Calculated properties

MS1 gives Ta5Ge (space group P2/m, No. 10) a density of states within about 0.4 eV of the Fermi level of 0.784 states/eV per atom. r2SCAN+rVV10 predicts that Cr3IrN (space group Pm-3m, No. 221) has a density of states within about 0.4 eV of the Fermi level of 1.145 states/eV per atom. WC predicts that Sc4Zr2ZnGaC2 (space group I4/mmm, No. 139) has a density of states within about 0.4 eV of the Fermi level of 0.451 states/eV per atom. DFT (r2SCAN) gives Ba2Zn4BiP3 (space group C222, No. 21) a density of states within about 0.4 eV of the Fermi level of 0.309 states/eV per atom and a highest zone-centre vibration of the computed cell of 271.7 cm⁻¹. vdW-DF2 gives NbVN2 (space group P-6, No. 174) a density of states within about 0.4 eV of the Fermi level of 0.233 states/eV per atom. DFT (r2SCAN) gives Ti4NbWAl6 (space group C2/m) a density of states within about 0.4 eV of the Fermi level of 0.632 states/eV per atom. HSE12s gives Ba4Mg4Cu3Ag (space group I4mm) a density of states within about 0.4 eV of the Fermi level of 0.683 states/eV per atom and an energy of mixing from BaMgCu and BaMgAg in the P4/nmm structure of 3.206 meV/atom. HSE03 gives CaNiIn2 (space group Cmcm, No. 63) a density of states within about 0.4 eV of the Fermi level of 0.373 states/eV per atom. DFT (r2SCAN) predicts that MnV2O4 (space group Fd-3m, No. 227) (remark: not the ground state) has a density of states within about 0.4 eV of the Fermi level of 0.569 states/eV per atom, a spin polarisation near the Fermi level of 99.27 % and a largest spin moment on one atom of 4.154 μB. In the lab, it shows an ordered moment of 4.2 μB (for Mn, roughly, at 5 K, by neutron diffraction, on a powder). TM gives Cd2Pb2PSb3 (space group C2, No. 5) a density of states within about 0.4 eV of the Fermi level of 0.157 states/eV per atom. rVV10 predicts that Hf2Zr2SeS4Te3 (space group Pm, No. 6) has a density of states within about 0.4 eV of the Fermi level of 0.195 states/eV per atom and a highest zone-centre vibration of the computed cell of 296.1 cm⁻¹. BEEF-vdW predicts that SrNi2Si2 (space group I4/mmm, No. 139) has a density of states within about 0.4 eV of the Fermi level of 0.639 states/eV per atom. DFT (r2SCAN) gives ScTe2 (space group C2/m, No. 12) a density of states within about 0.4 eV of the Fermi level of 0.335 states/eV per atom. DFT (r2SCAN) predicts that Ta6C5 (space group C2/m) (+1% biaxial strain in the (001) plane) has a density of states within about 0.4 eV of the Fermi level of 0.309 states/eV per atom, an energy relative to the unstrained cell of 4.005 meV/atom and a mean in-plane stress, positive in tension of 5.189 GPa. DFT (r2SCAN) gives Mg2RhAlIn2 (space group C2/m, No. 12) a density of states within about 0.4 eV of the Fermi level of 0.343 states/eV per atom and a highest zone-centre vibration of the computed cell of 356.0 cm⁻¹. SOGGA predicts that In4Ni4Bi3Sb (space group P-43m, No. 215) has a density of states within about 0.4 eV of the Fermi level of 0.446 states/eV per atom and an energy of mixing from InNiSb and InNiBi in the F-43m structure of -0.238 meV/atom.